Calculated properties

HSE06@PBE predicts that tetragonal TlInSe2(101) (10.4 Å film) has a calculated band gap Eg of 1.8 eV. Experimentally, bulk TlInSe2 (I4/mcm) has a band gap of 1.22 eV (single crystal, 300 K, indirect).
GGA-PBEsol predicts that the cadmium zinc tin oxide CdZnSn2O6 (R3) has a calculated band gap Eg of 0.8 eV.
GGA-PBEsol gives wurtzite ZnO(10-10) (P6_3mc) (8.4 Å film) a calculated band gap Eg of 1.0 eV. In the lab, bulk ZnO (adamantine, P63mc) shows a band gap of 3.3 eV (300 K).
BLYP gives the tantalum niobium nitride Ta3NbN4 (C2) a calculated band gap Eg of 0.5 eV.
r²SCAN+D3(BJ) predicts that the (010) surface of Sc4AlGaN6 (C2/m) (4.6 Å film) has a calculated band gap Eg of 0.0 eV.
GGA-PBEsol predicts that CuPt-ordered Ga2PAs(11-20) (7.8 Å film) has a calculated band gap Eg of 1.0 eV. Experimentally, bulk Ga2PAs (alloy, F-43m) has a band gap of 2.0 eV (300 K).
HSE06@PBE gives the (001) surface of anatase-type ZrO2 (I41/amd) (16.2 Å film) a calculated band gap Eg of 5.0 eV. Experiment gives ZrO2 (phase not stated) a band gap of 5.8 eV (gate oxide).
vdW-DF2 gives hexagonal Pt2Si(10-10) (22.5 Å film) a calculated band gap Eg of 0.0 eV.